DFT results

Task: estimate the vdW-DF2 result for RuP in C2/m.
Answer: mean atomic volume 15 Å³ per atom

Q: What does hybrid DFT (HSE06) give for Be2Si2SbAs3 in C2?
A: The mean atomic volume is 20 Å³ per atom.

Q: What does r²SCAN+SOC give for Pd5Sn in R32, No. 155?
A: The mean atomic volume is 16 Å³ per atom.

Task: estimate the DFT (PBEsol) result for NiAl5 in P-3m1, No. 164.
Answer: mean atomic volume 15 Å³ per atom

Q: What does DFT (PBEsol) give for Cd3ZnSTeSe2 in Amm2, No. 38?
A: The mean atomic volume is 27 Å³ per atom.

Task: estimate the MACE-MPA-0 (machine-learned potential) result for cubic Cs2AgFeCl6 (remark: not the ground state).
Answer: mean atomic volume 28 Å³ per atom

Task: estimate the DFT (r2SCAN) result for VPO5 in P4/nmm.
Answer: mean atomic volume 11 Å³ per atom
When VPO5 (Pnma) is measured, the volume is 11.87 Å³/atom (diffraction).

Task: estimate the WC result for Ni2CuAg5Al2 in Pm.
Answer: mean atomic volume 15 Å³ per atom

Task: estimate the r²SCAN+D3(BJ) result for NaH2I in P21/m, No. 11.
Answer: mean atomic volume 23 Å³ per atom

Q: What does WC give for A15 Mo3Si in Pm-3n?
A: The mean atomic volume is 15 Å³ per atom.
Experiment gives it a volume of 14.58 Å³/atom (diffraction).

Task: estimate the DFT (r2SCAN) result for CaSbF6 in R-3, No. 148.
Answer: mean atomic volume 20 Å³ per atom

Task: estimate the PET-OMat-S (machine-learned potential) result for IrPt2Sn4 in R-3m, No. 166.
Answer: mean atomic volume 22 Å³ per atom

Q: What does PET-OMAD-S (machine-learned potential) give for rock-salt GaN in Fm-3m, No. 225?
A: The mean atomic volume is 9 Å³ per atom.
Experiment gives GaN (P63mc) a volume of 11.52 Å³/atom (diffraction).

Task: estimate the hybrid DFT (HSE06) result for Cs2BaI4 in C2/m.
Answer: mean atomic volume 55 Å³ per atom

Q: What does SevenNet-0 (machine-learned potential) give for RhAuIn4 in P4/mmm?
A: The mean atomic volume is 23 Å³ per atom.

Task: estimate the OFR2 result for KNaLiAu3P2 in R3m, No. 160.
Answer: mean atomic volume 22 Å³ per atom

Task: estimate the DFT (r2SCAN) result for La2Rh3Ge in P63/mmc, No. 194.
Answer: mean atomic volume 19 Å³ per atom

Q: What does r²SCAN+D3(BJ) give for HfTaPtS6 in Cm, No. 8?
A: The mean atomic volume is 20 Å³ per atom.

Task: estimate the DFT (r2SCAN) result for Sc4NiPt3Cu4Sn4 in P-43m, No. 215.
Answer: mean atomic volume 17 Å³ per atom

Task: estimate the DFT (PBEsol) result for CdHgSeTe in R3m, No. 160.
Answer: mean atomic volume 31 Å³ per atom

Q: What does DFT (r2SCAN) give for Sc2RuPd in P4/mmm?
A: The mean atomic volume is 17 Å³ per atom.

Q: What does r²SCAN+rVV10 give for Mg4MnPd5 in P4/mmm, No. 123 (remark: not the ground state)?
A: The mean atomic volume is 15 Å³ per atom.

Q: What does DFT (r2SCAN) give for PtAu4Ag in Cmc21, No. 36?
A: The mean atomic volume is 17 Å³ per atom.

Task: estimate the DFT (PBEsol) result for HfRu2Si2 in I4/mmm, No. 139.
Answer: mean atomic volume 15 Å³ per atom

Q: What does MACE-MPA-0 (machine-learned potential) give for NiPd3Ge4 in Cc?
A: The mean atomic volume is 16 Å³ per atom.

Q: What does DFT (r2SCAN) give for W2Co2NiRh in C2?
A: The mean atomic volume is 13 Å³ per atom.

Task: estimate the hybrid DFT (HSE06) result for LiCaInF6 in P3.
Answer: mean atomic volume 11 Å³ per atom

Task: estimate the PET-OMat-S (machine-learned potential) result for Pd5ZnBi in P4/mmm, No. 123.
Answer: mean atomic volume 18 Å³ per atom

Task: estimate the DFT (PBEsol) result for Ba2Sr3Au2O8 in Fmm2, No. 42.
Answer: mean atomic volume 16 Å³ per atom

Task: estimate the r²SCAN+D3(BJ) result for CuAgIrBr6 in R3, No. 146.
Answer: mean atomic volume 25 Å³ per atom

Q: What does PET-MAD-S 1.6 (machine-learned potential) give for W2TiSiC4 in P3m1, No. 156?
A: The mean atomic volume is 12 Å³ per atom.

Task: estimate the PET-OMAD-S (machine-learned potential) result for HfNbIn in I4mm, No. 107.
Answer: mean atomic volume 20 Å³ per atom